First-principles data

crystal & symmetry & system & method & remark & formation energy [eV/atom] & lab value \\
\hline
monoclinic SnSi₇C₈ & Cm & - & PET-OMat-S+D3(BJ) (machine-learned potential) & - & -0.1 & - \\
monoclinic Sc₄AlGaN₆ (scandium aluminum gallium nitride) & C2/m & - & SevenNet-l3i5 (machine-learned potential) & - & -1.5 & - \\
orthorhombic Pb₂Cd₃S₄Se & Imm2 & - & PBEsol & - & -0.5 & - \\
tetragonal LuFe₄C₄ (lutetium iron carbide) & P4₂/n & - & PBE & - & 0.0 & - \\
monoclinic GaAl₂Sb₃ (gallium aluminum antimonide) & Cc & - & PBEsol & - & -0.1 & - \\
trigonal Pb₂GeSe₃ & P3̄m1 & - & SCAN & doubtful: it includes the strain energy of another functional's geometry & -0.4 & - \\
tetragonal intermetallic FeCo₂Ni₂ & I4/mmm & - & PBE & - & 0.0 & - \\
NiRh2O4 & Fd-3m & - & PBEsol & not the ground state & -0.7 & - \\
cubic intermetallic RhAgCuAl & F4̄3m & - & PBE & - & -0.2 & - \\
TiWIr3Ni3 & Pmm2 & - & PET-OMat-S (machine-learned potential) & - & -0.4 & - \\
TiVO4 & Pc & - & PBE & doubtful: it includes the strain energy of another functional's geometry & -2.7 & - \\
rhombohedral Li₂TaNbO₆ (lithium tantalum niobium oxide) & R3̄ & - & MACE-MPA-0 (machine-learned potential) & - & -2.7 & - \\
tetragonal Na₂TaNbO₆ (sodium tantalum niobium oxide) & P4/mmm & - & optB88-vdW & - & -3.0 & - \\
monoclinic InGa₂AlSb₄ (indium gallium aluminum antimonide) & Pm & - & PBE+D3 & doubtful: it includes the strain energy of another functional's geometry & -0.1 & - \\
ZnSn3O4 & P4mm & - & MACE-MPA-0+D3(BJ) (machine-learned potential) & - & -1.4 & - \\
cubic VRuSi (vanadium ruthenium silicide) & F4̄3m & - & r2SCAN & - & -0.3 & - \\
rhombohedral Ag₂SeS & R3̄m & - & PBEsol & - & 0.0 & - \\
BaSrTi2O6 & Fm-3m & - & rSCAN & doubtful: it includes the strain energy of another functional's geometry & -3.4 & - \\
V2MnCoSb2 & R3m & - & MACE-MPA-0 (machine-learned potential) & - & -0.1 & - \\
Au2SnTe3 & Imm2 & - & PBE & doubtful: it includes the strain energy of another functional's geometry & -0.1 & - \\
hexagonal Mo₃WS₈ (molybdenum tungsten sulfide) & P6̄m2 & - & rVV10 & doubtful: it includes the strain energy of another functional's geometry & -0.9 & - \\
monoclinic ZrNbO₄ (zirconium niobium oxide) & P2₁ & - & MACE-MPA-0 (machine-learned potential) & - & -3.0 & - \\
orthorhombic In₄Ga₄As₃Sb₅ & Pmm2 & - & PET-OMat-S (machine-learned potential) & - & -0.2 & - \\
monoclinic Fe₅PO₈ & C2 & - & PBE+U & - & -1.7 & - \\
AuSbF4 & Cmmm & - & r²SCAN+D3(BJ) & - & -1.6 & - \\
IrAl3 & Pmm2 & - & BLYP & - & -0.5 & - \\
tetragonal WAs₂ (tungsten arsenide) & I4/mmm & - & r²SCAN+rVV10 & doubtful: it includes the strain energy of another functional's geometry & 0.3 & - \\
zinc-blende BP & F-43m & - & SCAN & - & -0.5 & formation enthalpy = -115 kJ/mol (give or take 0.024, from β-rhombohedral boron and white phosphorus, at 298 K, by fluorine combustion calorimetry) \\
Sb₂Se₂Te & - & two-dimensional structure & PBEsol & - & -0.2 & - \\
CoAgAlSb & Pmn21 & - & r²SCAN+rVV10 & doubtful: it includes the strain energy of another functional's geometry & 0.1 & - \\
rhombohedral Pt₃ISn₂N & R3m & - & rSCAN & doubtful: it includes the strain energy of another functional's geometry & 0.1 & - \\
monoclinic SnSi₁₁ (tin silicide) & Cm & - & PBE & doubtful: it includes the strain energy of another functional's geometry & 0.1 & - \\